First-principles data

| Crystal | Symmetry | System | Theory | Remark | Result | experiment |
|---|---|---|---|---|---|---|
| monoclinic ScGaInAsS3 | Cm | - | SCAN+rVV10 | - | formation energy -0.93 eV per atom | - |
| HfSn2Se6 | C2/m | - | r2SCAN+rVV10 | - | ρ 6.256 g/cm3; ⟨d_NN⟩ 2.691 Å; unit-cell parameter a 14.07 Å; lattice parameter b 3.796 Å; c-axis length 9.195 Å; ∠(a, c) of the conventional cell 105.8 ° | - |
| NaInS | Cmcm | - | PBEsol | - | DOS within ~0.2 eV of E_F 0.079 states/eV per atom | - |
| rhombohedral RhBaSi2 | R-3m | - | M06-SX | - | DOS within ~0.2 eV of E_F 0.481 states/eV per atom; average v_F 6.473 10⁵ m/s | - |
| orthorhombic Pb3SnC2Ge2 | Pmm2 | under biaxial strain of -1.6% in the (001) plane | PBEsol | - | theoretical VBM–CBM gap 0.00 eV | - |
| α-tantalum metal | - | uniaxially strained by +2% along [001], zero transverse strain | r2SCAN | - | DOS within ~0.2 eV of E_F 1.304 states/eV per atom; average v_F 5.980 10⁵ m/s; polarization-averaged intraband plasma energy 8.644 eV; free-carrier plasma energy in the ab plane 8.719 eV; c-axis unscreened plasma energy 8.490 eV; orientation-averaged ρλ product 4.434 10⁻¹⁶ Ω m² | unstrained Ta (Im-3m): plasma energy = 7.2 eV (295 K, Drude fit), plasma energy = 6.2 eV |
| SrYIr4 | F-43m | - | r2SCAN | without LO-TO splitting | highest-frequency Γ mode without LO–TO splitting 202 cm^-1 | - |
| Ni4Mg2In5Sn | P-42m | - | r2SCAN | - | formation energy -0.15 eV per atom | - |
| Ba3ZnO4 | R-3c | - | r2SCAN+D4 | - | hole conductivity effective mass (directional harmonic mean) 1.078 m_0 | - |
| trigonal Sn2TiTaC4 | P3m1 | - | r2SCAN | - | lowest zone-centre optic mode frequency (negative when imaginary) 54.88 cm^-1 | - |
| orthorhombic GaHg3Ba2 | Pmm2 | with the lattice vectors of Ba2Ag3Ga | optB88-vdW | - | theoretical VBM–CBM gap 0.00 eV | - |
| monoclinic ZnCu2SiO4 | C2/m | - | SevenNet-l3i5 (machine-learned potential) | without LO-TO splitting | highest-frequency Γ mode without LO–TO splitting 754 cm^-1 | - |
| monoclinic Zn3LiRbO4 | Cm | - | HSE06 | - | theoretical smallest direct gap 3.393 eV | - |
| AlB3N3P | R3m | - | HSE06 | - | theoretical VBM–CBM gap 0.00 eV | - |
| orthorhombic CuSi2P3 | Imm2 | under an applied pressure of 3 GPa | PBEsol | - | volume per atom 17.2 Å3/atom | - |
| trigonal GaIn2NSb2 | P3m1 | - | PBEsol | - | formation energy 0.20 eV per atom | - |
| tetragonal Ir6RuZr | P4/mmm | - | PBEsol | - | C33 533.1 GPa; C44 246.5 GPa; Hill-averaged Poisson ratio 0.248; longitudinal wave velocity of the polycrystalline aggregate 5.553 km/s; speed of sound (shear waves, polycrystal) 3.214 km/s; Debye temperature Θ_D from the average sound velocity 434.5 K | - |
| tetragonal Al3Co4Fe | P4/mmm | - | MACE-MPA-0 (machine-learned potential) | without LO-TO splitting | highest-frequency Γ mode without LO–TO splitting 367 cm^-1 | - |
| monoclinic Cu2Ir | C2/m | - | PBEsol | - | lowest zone-centre optic mode frequency (negative when imaginary) 87.19 cm^-1 | - |
| hexagonal LaSiGe | P6/mmm | - | vdW-DF-C09 | doubtful: it includes the strain energy of another functional's geometry | formation energy -0.66 eV per atom | - |
| 1T-tin(IV) sulfide | - | - | HSE06+D3(BJ) | - | theoretical VBM–CBM gap 2.35 eV | band gap = 2.3 eV (hexagonal) |
| Zn2SnTe4 | I-4 | - | SevenNet-l3i5+D3(BJ) (machine-learned potential) | - | volume per atom 30.9 Å3/atom | - |
| monoclinic Cd8S6TeSe | Pm | - | PBEsol | - | volume per atom 26.2 Å3/atom | - |
| tetragonal IrCr7 | I4/mmm | - | r2SCAN | doubtful | formation energy -0.01 eV per atom | - |